DFT results

compound  symmetry  case  expt.  functional  remark  result
manganese copper iron germanide Mn3CuFe2Ge6  C2/m, No. 12  -  -  r2SCAN  -  density of states within about 0.4 eV of the Fermi energy 0.496 states/eV per atom; spin polarization around the Fermi energy 7.12 %; maximum site-projected spin moment 2.966 Bohr magnetons; energy relative to the composition-weighted average of Mn2FeGe3 and Cu2FeGe3 in their Cmmm forms 12.66 meV/atom
matlockite-type BaFI  -  (100) slab, 9.2 Å film  -  HSE06  -  calculated band-gap energy 4.58 eV
Pd-Au-Cu compound Pd5AuCu2  I4/mmm, No. 139  point defect Cd_Cu, 25% Cd  -  LDA  -  density of states within about 0.4 eV of the Fermi energy 0.859 states/eV per atom
scandium aluminum bismuth nitride Sc4AlBiN2  Amm2, No. 38  -  -  HSE06  -  calculated band-gap energy 0.00 eV
Sc-Ru-Ni compound Sc2RuNi  Fm-3m, No. 225  point defect Lu_Sc, 1 in 16  -  r²SCAN+SOC  -  substitution energy 0.27 eV
ordered In2S1.5Se1.5  C2, No. 5  point defect As_Se (site 2 of 2), 1 in 9  -  r2SCAN  -  substitution energy 1.95 eV
Cd1 Cu2 Ge1 S2 Te2  C2, No. 5  point defect Cl_Te, 1 in 8  -  vdW-DF3-opt2  doubtful  calculated maximum gap around the Fermi energy 0.238 eV
P1 Si1  -  free-standing 2D crystal  -  HSE06  -  valence band maximum below the vacuum level 6.34 eV
ordered Zr0.5Ti0.5NbN2  P3m1, No. 156  (11-20) slab, 7.5 Å film  -  PET-OMat-S (machine-learned potential)  -  surface energy 2.20 J/m2
francium sodium rhodium fluoride Fr2NaRhF6  Fm-3m, No. 225  point defect Cd_Na, 1 in 4  -  r2SCAN  -  calculated maximum gap around the Fermi energy 0.753 eV; calculated HOMO-LUMO gap 0.000 eV
Ir-Pd compound Ir4Pd5  I4/mmm, No. 139  -  -  HSE06  -  density of states within about 0.4 eV of the Fermi energy 0.955 states/eV per atom
tantalum niobium molybdenum carbide Ta5Nb2MoC8  C2/m, No. 12  vanadium atom occupying a niobium lattice site, 1 in 4  -  MACE-MPA-0 (machine-learned potential)  -  substitution energy 0.20 eV
Au-Sn-Bi compound AuSn2Bi  R3m, No. 160  (11-20) slab, 8.5 Å film  -  r2SCAN  doubtful  density of states within about 0.2 eV of the Fermi energy 0.576 states/eV per atom
silver indium selenide AgInSe2  R-3m, No. 166  point defect Be_In, 1 in 7  -  BEEF-vdW  doubtful: it includes the strain energy of another functional's geometry  substitution energy 0.62 eV
MgY2O4  Imma  Zr substituting for Y (6-fold site), 1 in 8  -  HSE06  -  calculated maximum gap around the Fermi energy 5.047 eV; calculated HOMO-LUMO gap 0.000 eV
ordered NbAs0.5P0.5  P1, No. 1  point defect Mo_Nb (site 1 of 4), 1 in 12  -  r2SCAN  -  substitution energy 1.02 eV
Fe-Al compound Fe3Al  P6_3/mmc, No. 194  (10-10) slab, 8.8 Å film  -  BLYP  doubtful: it includes the strain energy of another functional's geometry  surface energy 1.31 J/m2
Ag9In4  P-43m  neutral Ag-on-In antisite (9-fold site), 52-atom cell  -  r2SCAN  -  density of states within about 0.4 eV of the Fermi energy 0.205 states/eV per atom
molybdenum iridium oxide MoIr3O8  R-3, No. 148  neutral point defect V_O (next to 3 Ir), 24-atom cell  -  revTPSS  -  density of states within about 0.4 eV of the Fermi energy 0.343 states/eV per atom
Ag-In compound AgIn4  I4/m, No. 87  (100) slab, 3.4 Å film  -  PBEsol  -  E_vac − EF 4.04 eV
zinc ruthenium oxide Zn4RuO6  R-3c, No. 167  -  -  SevenNet-l3i5 (machine-learned potential)  -  atomic volume 12.0 Å³/atom
CsGdZnTe3  Cmcm  -  a = 4.416, b = 16.715, c = 11.699 Å (153 K, X-ray diffraction, on the paper's own axes)  PBEsol  -  a-axis length 4.372 Å; b-axis lattice constant 16.79 Å; lattice constant c 11.58 Å
Br4 Ga1 O1 Ta1  P1, No. 1  -  -  rev-vdW-DF2  -  atomic volume 26.0 Å³/atom
inverse trirutile WV2O6  -  point defect Ta_W, 1 in 4  -  BLYP  -  density of states within about 0.4 eV of the Fermi energy 0.470 states/eV per atom; spin polarization around the Fermi energy 86.06 %; total spin moment per cell 14.97 Bohr magnetons; maximum site-projected spin moment 1.712 Bohr magnetons
Al6 As5 P1  Cm, No. 8  point defect Ga_Al (site 3 of 4), 1 in 18  -  r²SCAN+D4  doubtful: it includes the strain energy of another functional's geometry  substitution energy 0.39 eV
zircon-type ScVO4  -  -  a = 6.78, c = 6.135 Å (powder), density = 3600 kg/m³  HSE06  -  a-axis length 6.789 Å; lattice constant c 6.109 Å; mass density 3.772 g/cm^3; average distance from each atom to its closest neighbor 1.768 Å; average distance from Sc to its 8 nearest neighbors 2.251 Å
Ti-Rh compound TiRh5  Cmmm, No. 65  point defect Mn_Ti, 1 in 6  -  r²SCAN+rVV10  -  density of states within about 0.4 eV of the Fermi energy 0.996 states/eV per atom; spin polarization around the Fermi energy 4.47 %; total spin moment per cell 2.676 Bohr magnetons; maximum site-projected spin moment 3.819 Bohr magnetons
cesium rubidium gold phosphide CsRbAuP  Amm2, No. 38  neutral point defect V_Au, 32-atom cell, from the pure elements  -  HSE06  doubtful: it includes the strain energy of another functional's geometry  defect formation enthalpy ΔHf 2.14 eV
Pt3Al  P4/mbm  W substituting for Pt (site 3 of 3), 1 in 24  -  r²SCAN+rVV10  doubtful: the cells may differ in a second way, such as a distortion that only some of them made, so their differences needn't come from the stated change  density of states within about 0.4 eV of the Fermi energy 0.483 states/eV per atom
WP4  C2/c  -  -  r2SCAN  -  ΔHf -0.30 eV per atom
Pd-Au-Al compound Pd6Au5Al  Immm, No. 71  (001) slab, 6.2 Å film  -  r2SCAN  -  density of states within about 0.2 eV of the Fermi energy 0.419 states/eV per atom
nickel telluride NiTe  R3m, No. 160  point defect Se_Te, 1 in 15  -  PBEsol  -  substitution energy -0.07 eV